Calculated properties

According to r2SCAN meta-GGA, Rh7Ga8 (R-3m) has a volume of 14.2 Å^3/atom.
In experiments on Cu3PS4 (Pmn21), the volume is 17.52 Å³/atom (diffraction). At the r2SCAN meta-GGA level, Cu3PS4 (P-43m, no. 215) shows a volume of 17.2 Å^3/atom.
According to r2SCAN+rVV10, TlMgCl3 (Pnma) has a volume of 25.0 Å^3/atom.
According to r2SCAN meta-GGA, the Y-Cu-In compound Y2Cu2In (P4/mbm, no. 127) has a volume of 21.1 Å^3/atom.
According to r2SCAN meta-GGA, UAl4 (I4/mmm) (no spin) has a volume of 18.6 Å^3/atom.
At the r2SCAN+rVV10 level, the Ca-Th-Ir compound CaThIr (Cmcm, no. 63) shows a volume of 29.4 Å^3/atom.
At the r2SCAN+rVV10 level, the Ba-Th-Bi compound BaThBi4 (Cmcm, no. 63) shows a volume of 34.2 Å^3/atom.
At the HSE06+D3 level, Sb2Te5O16F8 (P1) shows a volume of 12.1 Å^3/atom.
At the r2SCAN+rVV10 level, YHSe (P4/nmm) (no spin) shows a volume of 16.7 Å^3/atom.
At the r2SCAN meta-GGA level, the tantalum tungsten boride TaWB2 (Amm2, no. 38) shows a volume of 10.8 Å^3/atom.
According to r2SCAN+rVV10, the holmium indium chloride HoInCl6 (F222, no. 22) has a volume of 28.1 Å^3/atom.
According to r2SCAN meta-GGA, D03 Fe3Al has a volume of 12.1 Å^3/atom.
In experiments on BaSbO2Cl (Cmcm), the volume is 20.63 Å³/atom (diffraction). At the r2SCAN meta-GGA level, BaSbO2Cl (Cmcm, no. 63) shows a volume of 21.1 Å^3/atom.
At the r2SCAN+rVV10 level, the strontium indium nitride Sr2InN (Pm, no. 6) shows a volume of 26.3 Å^3/atom.
At the DFT (PBE) level, the barium magnesium arsenide BaMgAs (P4/nmm, no. 129) shows a volume of 33.0 Å^3/atom.
According to r2SCAN meta-GGA, ScCu2P2 (P-3m1) has a volume of 15.4 Å^3/atom.
According to HSE06+D3, K2Mg(CO3)2 (R-3m, no. 166) has a volume of 11.7 Å^3/atom.
According to r2SCAN+rVV10, BaSbS3 (P2_1/c, no. 14) has a volume of 27.6 Å^3/atom.
At the r2SCAN meta-GGA level, BaCo2Al9 (P6/mmm) shows a volume of 17.7 Å^3/atom.
Experiment gives LiBeN (P21/c) a volume of 8.58 Å³/atom (diffraction). According to r2SCAN meta-GGA, the lithium beryllium nitride LiBeN (P2_1/c, no. 14) has a volume of 7.9 Å^3/atom.
At the r2SCAN+rVV10 level, B4O5S (P2_1/m, no. 11) shows a volume of 12.2 Å^3/atom.
At the r2SCAN meta-GGA level, C15 CaNi2 (Fd-3m, no. 227) shows a volume of 15.0 Å^3/atom.
According to r2SCAN meta-GGA, GaRhO3 (R-3) has a volume of 10.2 Å^3/atom.
According to r2SCAN+rVV10, CeHTe (P6_3/mmc, no. 194) has a volume of 21.8 Å^3/atom.
According to DFT-LDA, the Rh-Ir-Ga compound RhIrGa2 (P4/mmm, no. 123) has a volume of 13.3 Å^3/atom.
According to r2SCAN meta-GGA, the barium vanadium oxide Ba7V4O17 (R-3m, no. 166) has a volume of 18.2 Å^3/atom.
According to r2SCAN meta-GGA, the Ba-Sc-Rh compound Ba2Sc3Rh9 (Immm, no. 71) has a volume of 18.9 Å^3/atom.
In the lab, Ba2CoWO6 (Fm-3m) shows a volume of 13.33 Å³/atom (diffraction). At the r2SCAN+U level, the barium cobalt tungsten oxide Ba2CoWO6 (Fm-3m, no. 225) shows a volume of 13.4 Å^3/atom.
At the r2SCAN meta-GGA level, the Ta-Pt compound Ta2Pt (P4/nmm, no. 129) shows a volume of 17.1 Å^3/atom.
When YNiSn (Pnma) is measured, the volume is 20.30 Å³/atom (diffraction). At the r2SCAN meta-GGA level, YNiSn (Pnma) shows a volume of 20.2 Å^3/atom.
According to r2SCAN+rVV10, Cu3Br2Cl (C2/m, no. 12) has a volume of 20.8 Å^3/atom.
In the lab, Mo3Se4 (R-3) shows a volume of 21.06 Å³/atom (diffraction). At the r2SCAN+rVV10 level, Mo3Se4 (R-3) shows a volume of 21.4 Å^3/atom.